Simulation summary

Within DFT-r2SCAN, In2Al6As7P (space group P3m1) is found to have a volume per atom of 24 A^3/atom.
Ni7Cu2 (space group C2/m, monoclinic) was studied in MACE-MPA-0 (machine-learned potential), where its volume per atom equals 11 A^3/atom.
Within r2SCAN+rVV10, CrRuBr6 (space group C2/m, monoclinic) is found to have a ⟨d_NN⟩ (Cr site, 4-fold coordination) of 2.504 Å.
Within DFT-r2SCAN, TaCoSe5 (space group Cmcm, orthorhombic) (using the TaCoTe5 cell parameters) is found to have a degree of spin polarisation around E_F of -45.28 % and a maximum atom-resolved spin moment of 1.762 Bohr magnetons.
Within DFT-PBEsol, an atomically thin sheet of Pb2SSe (remark: doubtful) is found to have a conduction band minimum below the vacuum level of 3.1 eV.
Within rMS-RPBEl, Ba2PdTe (space group R-3m, rhombohedral) is found to have a hole eff. mass (directional harmonic avg.) of 0.275 m₀.
Within HSE06+BSE, K6OSe2 (space group P-3m1, trigonal) (applied [1-100]–[0001] shear of +4.5%) is found to have a median of the optical transition energies of 4.988 eV.
Within HSE12s, Zn2Ge3 (space group C2/m, monoclinic) is found to have a calculated band gap E_g of 0.0 eV.
NaScBi2O6 (space group R3, rhombohedral) was studied in DFT-PBEsol, where its c33 equals 126.9 GPa, its c44 equals 49.07 GPa, its ν (Hill average) equals 0.304, its longitudinal wave velocity of the polycrystalline aggregate equals 4.904 km s⁻¹, its polycrystalline shear wave velocity equals 2.604 km s⁻¹ and its elastic Debye temperature θ_D equals 359.0 K.
Measurements on unstrained SrHfO3 (cubic perovskite, Pm-3m) find a band gap of 6.1 eV. tetragonal SrHfO3 (space group I4/mcm) (+0.75% uniaxial strain along [110]) was studied in r2SCAN0, where its calculated band gap E_g equals 6.7 eV.
Ag2HfSO6 (space group R3, rhombohedral) was studied in r2SCANh, where its calculated direct band gap equals 2.139 eV and its median of the optical transition energies equals 9.704 eV.
When Ti3Ag (P4/mmm) is measured, the volume is 17.31 Å³/atom (diffraction). Ti3Ag (space group Pm-3m, cubic) was studied in DFT-PBEsol, where its volume per atom equals 16 A^3/atom.
AlGaP2Te4Se4 (space group P1, triclinic) (+0.5% uniaxial strain parallel to [100]) was studied in TASK (remark: doubtful), where its hole eff. mass (directional harmonic avg.) equals 0.797 m₀.
Within rVV10, TaWCo3Al3 (space group Pmm2, orthorhombic) is found to have a net magnetization of 0.2 μB/atom.
Y2ScAlO6 (space group R-3, rhombohedral) (+0.8% uniaxial strain parallel to [0001]) was studied in DFT (LDA), where its volume per atom equals 11 A^3/atom.
RuCu5Al4 (space group P3m1, trigonal) was studied in DFT-HSE06, where its electronic DOS in a window of about ±0.2 eV centered on the Fermi energy equals 0.296 states/eV per atom, its degree of spin polarisation around E_F equals -12.89 % and its maximum atom-resolved spin moment equals 1.313 Bohr magnetons.
Ni9AuSn2 (space group P-3m1, trigonal) was studied in MACE-MPA-0 (machine-learned potential), where its formation energy per atom equals 0.0 eV atom⁻¹.
Within HISS, K3Ag3SbAs (space group R3m, rhombohedral) (6 GPa) is found to have a calculated direct band gap of 1.550 eV and a median of the optical transition energies of 3.636 eV.
PbSn4Se5 (space group C2/m, monoclinic) was studied in GAM, where its volume per atom equals 31 A^3/atom.
Fe2Ni (space group Immm, orthorhombic) (ε_biax = -1% in the (010) plane) was studied in DFT-r2SCAN (remark: doubtful: it relaxed to a cell whose proportions differ from the given one's by over 8%), where its volume per atom equals 11 A^3/atom.
Within PET-OMat-S (machine-learned potential), PrIrSi (space group P4/nmm, tetragonal) is found to have a polycrystalline shear modulus in the Voigt-Reuss-Hill approximation of 62.21 GPa, a polycrystalline Young's modulus (Hill) of 144.1 GPa, a c11 of 210.0 GPa, a c12 of 61.01 GPa, a c13 of 32.40 GPa and a c33 of 67.40 GPa.
γ-lead tetragermanate (+2.4% uniaxial strain parallel to [100]) was studied in HSEsol, where its calculated direct band gap equals 5.286 eV.
Al2GaPAs2 (space group Imm2, orthorhombic) (applied [100]–[001] shear of +6.75%) was studied in HSE06+D3(BJ), where its calculated direct band gap equals 2.213 eV.
Within MACE-MPA-0 (machine-learned potential), MgRh4CoGa2 (space group P4/mmm, tetragonal) (applied [001]–[110] shear of +2.4%) is found to have an energy relative to the unstrained structure of 2.540 meV per atom and a shear stress of 2.429 GPa.